Computed values

1. cubic Rb2NaTlF6 (Fm-3m): DFT-HSE06 computed E_gap 5.7 eV
2. hexagonal Ba3AsN (P63/mmc): DFT-HSE06 computed E_gap 1.5 eV
3. triclinic ZnV2O6 (P-1): DFT-HSE06 computed E_gap 3.7 eV; vs experimental value: ZnV2O6 (C2/m): band gap 2.09 eV (powder, diffuse reflectance)
4. rhombohedral Ca2IrI (R-3m): r²SCAN+rVV10 computed E_gap 0.3 eV